Simulation summary

We ran PBEsol on Ru-site Co in AlIrRuZr (F4̄3m) (1 in every 8 substituted) (remark: doubtful) and found that its net spin magnetization integrated over the cell is 0.481 μB and its highest spin moment of any atom is 0.522 μB. When a neutral Pt monovacancy (12-fold site) in Pt₉Mg₂Ca (R3̄m) (36 atoms per supercell, pure elements as reference) is calculated with r2SCAN, the energy of formation is 0.6 eV. When Ga₄CuNi₂Y (R3̄m) is calculated with SevenNet-l3i5 (machine-learned potential), the V/N is 16 Å^3/atom. When Hg-site Cd (site 1 of 2) in Hg₂GeTe₄ (I4̄) (1 in every 10 substituted) is calculated with HSE06, the computed width of the largest electronic gap close to EF is 0.935 eV and the computed energy gap between occupied and unoccupied states is 0.935 eV. Experimentally, undoped Hg2GeTe4 (I-4) has a band gap of 0.4 eV (polycrystal, Goldsmid-Sharp estimate from the measured Seebeck maximum). We ran HISS on ScS (P6₃/mmc) and found that its electronic density of states near the Fermi level (within about 0.2 eV) is 0.379 states/eV per atom and its ⟨vF⟩ is 5.902 10⁵ m/s. We ran PBEsol on the (100) face of Ga₂Zn₂Mn₃ (C2/m) (film thickness 13.4 Å) and found that its electronic density of states near the Fermi level (within about 0.2 eV) is 0.743 states/eV per atom, its spin polarization around the Fermi energy is -26.25 % and its highest spin moment of any atom is 2.943 μB. We ran PBEsol on Zn4HfSn3O12 (P-1) and found that its electron effective mass m* is 0.22 m_e. We ran PET-OMat-S (machine-learned potential) on Co3PtNi2 (I41/amd) and found that its GH is 93.77 GPa, its modulus of elasticity (Hill average) is 237.3 GPa, its c11 is 242.3 GPa, its c12 is 121.1 GPa, its c13 is 135.7 GPa and its c33 is 247.4 GPa. When Al-site Mo in Al₂MgO₄ spinel (1 in every 16 substituted) is calculated with DD-RSH-CAM (remark: doubtful: differences from other cells or methods may come from unequal k-meshes, smearings or other settings), the highest spin moment of any atom is 1.996 μB. We ran r2SCAN on In-site Sn in In₂La₆NO (Fm3̄m) (1 in every 8 substituted) (remark: doubtful) and found that its electronic density of states near the Fermi level (within about 0.4 eV) is 0.529 states/eV per atom. We ran MACE-MPA-0+D3(BJ) (machine-learned potential) on ordered In₀.₈₇₅Ga₀.₁₂₅Se (Cm) and found that its incompressibility is 28 GPa. We ran HSE06 on ordered Pb₄Se₁.₅S₁.₅ (C2/m) and found that its formation energy from the elements is -0.3 eV per atom. When the (100) face of AgPS (Pnma) (film thickness 5.9 Å) is calculated with r2SCAN, the specific surface energy is 0.3 J/m². We ran r2SCAN on MoFe2Co2 (P-1) and found that its mean bond length at the Co site for 14-fold coordination is 2.678 angstrom. When neutral H at an interstitial site in AgPt₅Si (P4/mmm) (cell size N_atoms = 28) is calculated with LDA, the electronic density of states near the Fermi level (within about 0.4 eV) is 0.690 states/eV per atom. We ran vdW-DF2 on Pb₄Si₄Ge₅C₃ (Imm2) (remark: doubtful: it relaxed to a cell whose proportions differ from the given one's by over 8%) and found that its V/N is 25 Å^3/atom.